Calculated properties

* monazite-type lead chromate: BLYP elastic constant C33 51.7 GPa, elastic constant C44 19.1 GPa, elastic constant C66 15.0 GPa
* 1T-titanium diselenide: optB86b-vdW elastic constant C33 42.8 GPa, elastic constant C44 16.7 GPa, elastic constant C66 43.7 GPa [expt.: C33 = 39 GPa (trigonal, single crystal, inelastic neutron scattering), C44 = 14.3 GPa, C66 = 39 GPa (trigonal, single crystal, inelastic neutron scattering)]